Simulation summary

When LuYCd2 (space group Fm-3m) is calculated with r2SCAN meta-GGA, the r2SCAN electron-phonon resistivity at 300 K in the lowest-resistivity direction is 22.96 μΩ cm, the maximum-to-minimum directional resistivity ratio from the r²SCAN functional is 1, the phonon contribution to the electrical resistivity at 77 K (Ziman formula) is 4.69 μΩ cm, the temperature coefficient of the phonon-limited resistivity at 300 K in r2SCAN is 0.35 % per K, the τ_Drude (300 K, r2SCAN) is 10.9 fs and the plasma energy ħω_p (r2SCAN) is 4.42 eV.
When Mg2Ru2Ge (space group P4/mbm) (wavelength: 633, thickness: 10) is calculated with DFT (PBEsol), the CIELAB yellow-blue coordinate b* is 7, the CIELAB chroma C*ab is 10, the integrated solar absorptance A_sol of an optically flat surface is 48 %, the visible light transmittance of a film 10 nm thick is 28 %, the spectral width of the hyperbolic region is 0.32 eV and the absolute reflectance anisotropy between polarizations at 633 nm is 15 points.
We ran r2SCAN meta-GGA on PbCl2 (space group Fm-3m) and found that its crystallographic density Dx is 5.37 g/cc and its cohesive energy (E_coh) is 3.18 eV atom⁻¹. Experiment gives PbCl2 (Pnma) a cohesive energy of 191.2 kcal/mol (experimental atomization energy per formula unit). Experiment gives PbCl2 (cotunnite, Pnma) a density of 5.8 g/cm³ (298 K).
We ran r2SCAN meta-GGA on Rh2MnAl (space group Fm-3m) and found that its mean atomic volume is 13.6 A^3/atom.
When PdAsS (space group Pmn21) (wavelength: 517, thickness: 200) is calculated with r2SCAN meta-GGA, the CIELAB chroma C*ab is 5, the integrated solar absorptance A_sol of an optically flat surface is 51 %, the visible light transmittance of a film 200 nm thick is 0.0 %, the spectral width of the hyperbolic region is 0.00 eV and the absolute reflectance anisotropy between polarizations at 517 nm is 10 points.
When ScTiPt2 (space group Fm-3m) is calculated with r2SCAN meta-GGA, the integrated solar absorptance A_sol of an optically flat surface is 37 %, the plasmonic figure of merit −ε′/ε″ at 633 nm is 1.28, the spectral reflectance at 633 nm is 70 %, the visible light transmittance of a film 10 nm thick is 59 %, the absolute reflectance anisotropy between polarizations at 633 nm is 0 points and the Ep,mid/Ep,max of the three principal plasma energies is 1.
We ran r2SCAN+rVV10 on K8Li6Be6SiF30 (space group P3) and found that its mean atomic volume is 15.3 A^3/atom.
When Zn2TaN3 (space group Cmc21) is calculated with r2SCAN meta-GGA, the crystallographic density Dx is 7.78 g/cc, the formation energy ΔEcp relative to the most competing phases is -107 meV per atom and the cohesive energy (E_coh) is 4.90 eV atom⁻¹.
When 2H-MoSe2 (space group P63/mmc) is calculated with r2SCAN meta-GGA, the calculated band gap is 1.19 eV. Experiment gives it a band gap of 1.1 eV (layer-type).
When LiZnAs (space group P63mc) is calculated with HSE06 hybrid DFT, the calculated band gap is 1.37 eV. In the lab, LiZnAs (F-43m) shows a band gap of 1.51 eV (300 K, optical absorption edge).
We ran r2SCAN+rVV10 on SrSbBr2F5 (space group P-1) and found that its crystallographic density Dx is 4.19 g/cc, its formation energy ΔEcp relative to the most competing phases is 84 meV per atom and its cohesive energy (E_coh) is 3.84 eV atom⁻¹.
We ran r2SCAN+rVV10 on Cs2ThCl6 (space group P-3m1) and found that its pressure coefficient of the mean refractive index is 36.29 10⁻³ per GPa, its largest stress-optical coefficient is 9.7 per TPa, its maximum acousto-optic figure of merit M2 for longitudinal waves is 24.24 10⁻¹⁵ s³/kg and its maximum Brillouin figure of merit n⁷p²/(ρv) is 260.3 10⁻⁹ m² s/kg.
When Sr2C2I (space group C2/c) is calculated with r2SCAN meta-GGA, the mean atomic volume is 26.0 A^3/atom.
When BaSrBe4P4 (space group P4/mmm) (temperature: 300) is calculated with r2SCAN meta-GGA, the mean relative phonon linewidth at 300 K (BTE, r2SCAN) is 1.6 % and the phonon mean-free-path at a normalised accumulated thermal conductivity of 0.5 at 300 K (Peierls–Boltzmann equation, r²SCAN) is 8.4 nm.
When Au4Hg2Tl (space group R-3m) is calculated with PBEsol, fully quasi-harmonic, the mean linear thermal expansion coefficient at 300 K (full QHA, PBEsol) is 35.5 10⁻⁶/K.
When LaCoBeSi2 (space group I-4m2) is calculated with r2SCAN meta-GGA, the formation energy from the elements is -0.53 eV atom⁻¹.
We ran the learned potential PET-MAD, at its own relaxed structure and not DFT's on BeThN2 (space group C2/m) and found that its volume from machine-learning force field relaxation without DFT refinement is 14.98 A^3/atom, its formation energy of the structure optimised solely with a machine-learnt potential is -1.440 eV atom⁻¹ and its energy above the convex hull after relaxation with a machine-learned potential alone is 152 meV per atom.
We ran r2SCAN+rVV10 on Cs2NaAlH6 (space group Fm-3m) and found that its mean atomic volume is 15.5 A^3/atom.
When ThTe (space group P-6m2) is calculated with phonons alone in PBEsol, at 300 K, the electron mean free path at 300 K is 8.5 nm.
We ran r2SCAN meta-GGA on LiTaS3 (space group C2/m) and found that its mean atomic volume is 20.5 A^3/atom.
When 1T-SnSeS is calculated with r2SCAN, of the electrons alone, at long wavelengths, the birefringence δ is 0.470 and the refractive index is 2.810.
When La10Dy2Al3Sn (space group Pm) is calculated with r2SCAN meta-GGA, the crystallographic density Dx is 6.51 g/cc, the formation energy ΔEcp relative to the most competing phases is 23 meV per atom and the electronic density of states at the Fermi level N(EF) is 1.01 per eV per atom.
We ran r2SCAN+rVV10 on Cs3InGa2S6 (space group C2/c) and found that its crystallographic density Dx is 3.74 g/cc, its formation energy ΔEcp relative to the most competing phases is 47 meV per atom and its cohesive energy (E_coh) is 3.67 eV atom⁻¹.
We ran r2SCAN+rVV10 on TlIn3I3Br (space group Pm) and found that its net magnetic moment μ is 0.00 μB/atom.
When LiNi2Al (space group Fm-3m) is calculated with phonons alone in r2SCAN, at 300 K, the electron mean free path λ at 300 K (r2SCAN) is 18.0 nm.
When Sr2NBr (space group R-3m) is calculated with G0W0@r2SCAN (with r2SCAN's spin-orbit coupling added), the calculated G0W0+SOC direct band gap is 3.34 eV and the calculated Eg,dir − Eg (G0W0+SOC) is 0.11 eV.
We ran r2SCAN meta-GGA on Mg2InGa (space group P4/mmm) and found that its net magnetic moment μ is 0.00 μB/atom.
We ran r2SCAN+rVV10 on CaCd2Br6 (space group P-31m) and found that its ω_max(Γ) without LO-TO splitting is 208 1/cm, its position of the strongest Raman peak between 120 and 400 cm⁻¹ is 143 1/cm, its absolute Raman efficiency of the dominant line in the 120–400 cm⁻¹ window is 431.5 10⁻⁹ per cm and steradian, its Raman efficiency summed over all non-longitudinal modes between 120 and 400 cm⁻¹ is 460.1 10⁻⁹ per cm and steradian and its integrated intensity of the strongest Raman peak between 120 and 400 cm⁻¹ relative to the total above 50 cm⁻¹ (LO modes excluded) is 84 %.
We ran the Bethe-Salpeter equation (on r2SCAN's bands, from G0W0's gap) on KNO3 (space group R3m) (gap: G0W0) and found that its calculated first bright exciton energy (based on the G0W0 gap) is 6.68 eV.
We ran the Bethe-Salpeter equation (on r2SCAN's bands) on ThNCl (space group P4/nmm) and found that its Bethe-Salpeter binding energy Eb of the first singlet exciton is 0.311 eV and its singlet–triplet energy gap ΔEST is 23.0 meV.
When ThGeO4 (space group Cmcm) is calculated with r2SCAN meta-GGA, the mean atomic volume is 14.6 A^3/atom. As measured, ThGeO4 (I41/amd) has a volume of 14.24 Å³/atom (diffraction).
When Zr3Rh2 (space group P63mc) is calculated with r2SCAN meta-GGA, the crystallographic density Dx is 8.26 g/cc, the cohesive energy (E_coh) is 6.23 eV atom⁻¹ and the electronic density of states at the Fermi level N(EF) is 1.011 per eV per atom.